First-principles data

At the r2SCAN+U level, Tl2MnO3 (Imma) shows a magnetization M of 0.00 μB/atom.

At the HSE06 level, cesium hexafluoroantimonate (R-3) shows a calculated Eg (direct) of 7.88 eV, a density of 3.85 g/cc and an energy relative to the most stable decomposition products of -103 meV/atom.

According to r2SCAN+U, with Eu³⁺ and U = 5 eV, SrEuMgNbO6 (Cm) (U: 5, valence: 3) has a r2SCAN+U energy of the highest occupied 4f state of -4.3 eV and a position of the lowest unoccupied 4f level (r2SCAN+U) of 1.6 eV.

At the r2SCAN level, FeCo2Ir2 (R-3m) shows a density of 14.65 g/cc, an energy relative to the most stable decomposition products of 102 meV/atom, a cohesive energy (E_coh) of 5.67 eV per atom and a Fermi-level density of states of 0.85 per eV per atom.

At the r2SCAN+U level, LiMnP2O7 (C2) shows a density of 3.35 g/cc and an energy relative to the most stable decomposition products of -17 meV/atom.

According to r2SCAN, Li2CdSiO4 (Pmn21) has an average volume per atom of 10.9 Å³ per atom. As measured, Li2CdSiO4 (Pnma) has a volume of 11.11 Å³/atom (diffraction).

According to PBE, gadolinia (Pnma) has an enthalpy of formation of -3.35 eV per atom. In experiments on Gd2O3 (Ia-3), the formation enthalpy is -1817 kJ/mol.

At the r2SCAN level, RbCrH4 (R3m) shows a density of 2.29 g/cc, an energy relative to the most stable decomposition products of 38 meV/atom and a cohesive energy (E_coh) of 2.41 eV per atom.